r2SCAN+U gives spiroffite (Mn₂Te₃O₈) a magnetization M of 0.00 μB/atom.
DFT (r2SCAN) predicts that MgAl10O16 in C2/m has a magnetization M of 0.00 μB/atom.
DFT (r2SCAN) gives GdBO3 in C2/c (remark: the magnetic order is undecided) a magnetization M of 0.00 μB/atom. As measured, GdBO3 (C2/c) has a saturation moment per atom of 1.32 μB (powder, 2 K, magnetisation saturated in 9 T).
DFT (r2SCAN) gives W₂B in I4/m, no. 87 a magnetization M of 0.00 μB/atom.